At the DFT-r2SCAN level, SmVB4 (space group Pbam) shows an atomic volume of 10.4 Å^3/atom.

In experiments on PtZn (P4/mmm), the volume is 14.40 Å³/atom (diffraction). At the DFT-r2SCAN level, L10 PtZn shows an atomic volume of 14.2 Å^3/atom.

According to DFT-r2SCAN, LaTi2Rh2 (space group P4/nmm) has an atomic volume of 19.3 Å^3/atom.

At the DFT-r2SCAN level, sodium trifluorostannate (space group Pnma) shows an atomic volume of 15.5 Å^3/atom.

According to DFT-r2SCAN, Ac3Mg2NbO9 (space group P-3c1) has an atomic volume of 13.2 Å^3/atom.

At the DFT-r2SCAN level, sodium orthovanadate (space group Pmn2_1) shows an atomic volume of 14.7 Å^3/atom.

According to DFT-r2SCAN, SrPa2Ir3 (space group Cmcm) has an atomic volume of 23.0 Å^3/atom.

According to DFT-r2SCAN, BaAl3 (space group P-1) (ISPIN = 1) has an atomic volume of 25.6 Å^3/atom.

According to DFT-r2SCAN, CsCl-type PdIn has an atomic volume of 17.4 Å^3/atom.

In experiments on LiBiO2 (Ibam), the volume is 14.51 Å³/atom (diffraction). According to r2SCAN+D4, LiBiO2 (space group Ibam) has an atomic volume of 14.1 Å^3/atom.

According to r2SCAN+rVV10, Ce4H(NH2)3N4 (space group Cm) has an atomic volume of 10.9 Å^3/atom.

At the DFT-r2SCAN level, Mg2P3Cl (space group C2/c) shows an atomic volume of 22.5 Å^3/atom.

Experimentally, SrRh2B2 (Fddd) has a volume of 15.02 Å³/atom (diffraction). According to DFT-r2SCAN, SrRh2B2 (space group Fddd) has an atomic volume of 15.1 Å^3/atom.

Experimentally, Pt2Ga (Pmma) has a volume of 14.74 Å³/atom (diffraction). At the DFT-PBE level, Pt2Ga (space group Fm-3m) shows an atomic volume of 16.9 Å^3/atom.

At the r2SCAN+rVV10 level, TiSiSe (space group I4/mmm) shows an atomic volume of 17.4 Å^3/atom.

As measured, RbLaSe2 (R-3m) has a volume of 33.60 Å³/atom (153 K, diffraction). According to DFT-r2SCAN, RbLaSe2 (space group R-3m) has an atomic volume of 34.3 Å^3/atom.